DFT results

With PBEsol, we obtain for PtPdSi (space group #119) a cell length a of 4.035 Å and a length of lattice vector c of 5.589 Å.

With PBEsol, we obtain for the (100) surface of Ta2CN (space group Imm2) (7.4 Å film) a mean nearest-neighbour (NN) spacing of 2.120 Å, a film thickness measured between the outermost atomic centers of 5.774 Å and a minimum nearest-neighbour distance of 1.990 Å.

Calculations on neutral antisite Hf on the Ti sublattice (site 1 of 3) in Hf4Ti3IrSi8 (space group #6) (32-atom supercell, referenced to the pure elements) with r2SCAN yield a defect formation enthalpy ΔH_f of -0.1 eV.

In experiments on CuSe2O5 (C2/c), the ordered moment is 0.52 μB (for Cu, at 6 K, by neutron diffraction, on a single crystal). With r²SCAN+rVV10, we obtain for CuSe2O5 (space group #2) a largest on-site spin moment of 0.620 μB.

Calculations on a neutral missing N atom (site 3 of 6) in GaAl5N6 (space group #8) (cell size N_atoms = 36) with HSE06 (remark: doubtful: the run may have ended in a false, metastable or unconverged electronic or spin state) yield a computed width of the largest electronic gap close to E_F of 3.403 eV, a computed energy gap between occupied and unoccupied states of 0.000 eV, a total magnetic moment per cell of 0.250 μB and a largest on-site spin moment of 0.010 μB.

With PBEsol+SOC, we obtain for a (001) surface slab of Al (roughly 10 Å in thickness, outermost Al sites occupied by In) (remark: doubtful) a work function φ of 3.8 eV.

Measurements on In0.5Ga1.5O3 (alloy, monoclinic beta-Ga2O3 type (dominant), C2/m) find a band gap of 4.55 eV (film). With HSE06@PBE, we obtain for ordered In0.5Ga1.5O3 (space group #8) a computed width of the largest electronic gap close to E_F of 3.205 eV and a computed energy gap between occupied and unoccupied states of 3.205 eV.

With r2SCAN, we obtain for the Ni (1 1 0) surface (space group #225) (slab thickness = 18.4 Å) a magnetic moment per atom of 0.7 Bohr magnetons per atom.

With PBE, we obtain for ordered Sn0.375Si0.125Ge0.5 (space group #215) a bulk modulus B_0 of 51 GPa.

Calculations on Cs2PbSnBrCl5 (space group #107) with r2SCAN (remark: doubtful: the cell and its end members may not have kept one structure) yield an energy relative to the composition-weighted average of Cs2PbSnBr6 and Cs2PbSnCl6 in their Fm-3m forms of 1.699 meV atom⁻¹.

Calculations on the wurtzite AlN (10-10) surface (slab thickness = 10.8 Å) with PBEsol yield a mean nearest-neighbour (NN) spacing of 1.840 Å, a film thickness measured between the outermost atomic centers of 8.899 Å and a minimum nearest-neighbour distance of 1.768 Å.

Calculations on the LaAgCoGe2 (1 0 0) surface (space group #119) (slab thickness = 4.2 Å) with PBEsol yield a computed E_gap of 0.0 eV.

Calculations on a freestanding sheet of ordered In0.75Ga0.25Se0.75S0.25 (space group #8) (2 monolayers) with PBE+D3(BJ) (remark: doubtful) yield a VBM depth below vacuum of 5.5 eV.

Measurements on TiO2 (rutile, P42/mnm) find a mean surface energy of 2.2 J/m² (surface enthalpy). With rigid-ion Morse (force field), we obtain for the rutile TiO2 (1 0 0) surface (space group #136) (slab thickness = 9.2 Å) a surface energy σ of 1.8 J/m^2.

Calculations on a neutral missing Mo atom (site 1 of 3) in ordered W0.25Mo0.75Te2 (space group #25) (cell size N_atoms = 24) with rVV10 yield a mean radial shift ⟨Δr⟩ of the defect's first neighbours (negative if inward) of -0.053 Å and a greatest distance moved by any host atom of 0.077 Å.

With PBEsol, we obtain for the TiSnSe4 (1 1 0) surface (space group #74) (slab thickness = 10.4 Å) a mean nearest-neighbour (NN) spacing of 2.511 Å, a film thickness measured between the outermost atomic centers of 8.656 Å and a minimum nearest-neighbour distance of 2.400 Å.